{"compound": "Fr4ZnAsP", "space_group": "R3m", "method": "PET-MAD-S 1.6 (machine-learned potential)", "ΔE_f [eV atom⁻¹]": -0.46}
{"compound": "WN2", "space_group": "P-6m2", "system": "+1.2% biaxial strain in the (10-10) plane", "method": "WC", "computed lowest direct bandgap [eV]": 1.248}
{"compound": "Co3TaTi4", "space_group": "P4/mmm, no. 123", "system": "uniaxial strain ∥ [110]: +1.6%", "method": "EAM (force field)", "remark": "doubtful", "lowest ω_opt(Γ) (< 0 if imaginary) [cm^-1]": 77.41}
{"compound": "Te2Se", "space_group": "P63mc, no. 186", "system": "under 1.5 GPa", "method": "r2SCAN+D3(BJ)", "cell length a [Å]": 4.033, "cell length c [Å]": 12.35, "ρ [g cm⁻³]": 6.381, "average nearest-neighbor distance ⟨d_NN⟩ [Å]": 2.890, "d_min(Se–first shell) [Å]": 2.840, "maximum distance from Se to its first-shell neighbors [Å]": 2.840}
{"compound": "MgBeZn2Te4", "space_group": "R3m", "method": "PET-OMAD-S (machine-learned potential)", "ΔE_f [eV atom⁻¹]": -0.46}
{"compound": "fluorite-type cobalt disilicide", "system": "-1% equibiaxial strain in (001)", "experimental value": "unstrained CoSi2 (Fm-3m): volume = 12.87 Å³/atom (diffraction)", "method": "HSE06", "V/N [Å^3/atom]": 12.3}
{"compound": "InCu2Zr", "space_group": "Fm-3m, no. 225", "system": "under 4 GPa", "experimental value": "InCu2Zr (Fm-3m) at ambient pressure: volume = 16.15 Å³/atom (diffraction)", "method": "PBEsol", "V/N [Å^3/atom]": 15.5}
{"compound": "BiAgBaSe3", "space_group": "P21/m, no. 11", "method": "PET-MAD-S 1.6 (machine-learned potential)", "V/N [Å^3/atom]": 29.3}
{"compound": "1T-silicon ditelluride", "system": "+1.2% equibiaxial strain in (0001)", "method": "LDA", "remark": "without LO-TO splitting", "highest phonon wavenumber at q = 0 (without LO–TO splitting) [cm^-1]": 310}
{"compound": "Bi4As2Se3", "space_group": "P-3m1, no. 164", "system": "uniaxial strain ∥ [1-100]: -1%", "method": "SevenNet-l3i5+D3(BJ) (machine-learned potential)", "remark": "without LO-TO splitting", "highest phonon wavenumber at q = 0 (without LO–TO splitting) [cm^-1]": 185}
{"compound": "MgSrBaB2S6", "space_group": "Cm, no. 8", "system": "-1% equibiaxial strain in (100)", "method": "PET-MAD-S 1.6 (machine-learned potential)", "energy difference ΔE with respect to the unstrained lattice [meV atom⁻¹]": 1.510, "mean in-plane stress σ_∥ (positive = tensile) [GPa]": -1.138}
{"compound": "ordered LaAl0.25Ga0.75", "space_group": "Cm, no. 8", "system": "-2% equibiaxial strain in (001)", "method": "r2SCAN", "DOS within ~0.2 eV of E_F [states/eV per atom]": 0.734, "energy difference ΔE with respect to the unstrained lattice [meV atom⁻¹]": 6.150, "mean in-plane stress σ_∥ (positive = tensile) [GPa]": -1.757}
{"compound": "Sc4P3N", "space_group": "Pm-3m, no. 221", "method": "PBEsol", "bulk modulus [GPa]": 115}
{"compound": "ZnTi2N MAX phase", "method": "HSE06", "DOS within ~0.2 eV of E_F [states/eV per atom]": 0.332}
{"compound": "MgZrAg", "space_group": "P4/nmm", "method": "r2SCAN+SOC", "V/N [Å^3/atom]": 20.4}
{"compound": "Mg2Cd2Hg2TeS5", "space_group": "C2", "system": "+1.5% uniaxial strain along [010]", "method": "MACE-MPA-0 (machine-learned potential)", "lowest ω_opt(Γ) (< 0 if imaginary) [cm^-1]": 11.18}
{"compound": "ZrRb2Br5I", "space_group": "I4mm, no. 107", "method": "GW (G0W0 from PBE)", "computed lowest direct bandgap [eV]": 4.447}
{"compound": "RhLi2O2F", "space_group": "P-3m1, no. 164", "method": "SCAN+rVV10", "remark": "doubtful", "hole eff. mass (directional harmonic avg.) [m_e]": 4.916}
{"compound": "Sc2ZrS4", "space_group": "Cmmm", "method": "PBEsol", "electron-phonon resistivity at 300 K [μΩ-cm]": 36.9}
{"compound": "In4NAs2P", "space_group": "P3m1, no. 156", "method": "r2SCAN", "V/N [Å^3/atom]": 24.4}
{"compound": "AlNiTi", "space_group": "P63/mmc, no. 194", "method": "HSE06", "V/N [Å^3/atom]": 13.6}
{"compound": "Au3KS2", "space_group": "P-3m1, no. 164", "method": "SevenNet-0 (machine-learned potential)", "polycrystalline shear modulus in the Voigt-Reuss-Hill approximation [GPa]": 2.06, "E_VRH [GPa]": 5.81, "elastic stiffness c11 [GPa]": 11.51, "elastic stiffness c12 [GPa]": 10.02, "elastic stiffness c13 [GPa]": 9.14, "elastic stiffness c33 [GPa]": 20.88}
{"compound": "In2ScYN4", "space_group": "C2/m, no. 12", "system": "-2.4% equibiaxial strain in (001)", "method": "PBEsol", "V/N [Å^3/atom]": 12.3}
{"compound": "In2SbTe", "space_group": "P4/mmm, no. 123", "method": "HISS", "bulk modulus [GPa]": 56}
{"compound": "Ga2In5N3As4", "space_group": "R3m, no. 160", "method": "r2SCAN", "V/N [Å^3/atom]": 21.1}
{"compound": "NbSiAs", "space_group": "P4/nmm, no. 129", "experimental value": "volume = 16.04 Å³/atom (diffraction)", "method": "PET-MAD-S 1.6 (machine-learned potential)", "V/N [Å^3/atom]": 16.2}
{"compound": "HfCo3B", "space_group": "Pm-3m", "method": "HSE06", "computed electronic band gap [eV]": 0.00}
{"compound": "Rb2PbCl6", "space_group": "Fm-3m", "method": "PBEsol", "remark": "doubtful", "static k value": 9.0}
{"compound": "InCuBe2S4", "space_group": "I-42m, no. 121", "method": "r2SCAN", "remark": "without LO-TO splitting", "highest phonon wavenumber at q = 0 (without LO–TO splitting) [cm^-1]": 547}
{"compound": "Al6GaP7", "space_group": "I-4m2, no. 119", "method": "r2SCAN+rVV10", "V/N [Å^3/atom]": 20.4}
{"compound": "Zn3Hf", "space_group": "Pm-3m, no. 221", "method": "optB88-vdW", "ΔE_f [eV atom⁻¹]": -0.19}
{"compound": "Ba2GeS2Se2", "space_group": "P21/m, no. 11", "method": "BEEF-vdW", "ΔE_f [eV atom⁻¹]": -1.53}